DFT results

- hexagonal ZnS: r²SCAN reciprocal of the direction-averaged inverse hole effective mass 0.479 m0; vs observed: hole mass = 0.49 m_e (in the basal plane, top)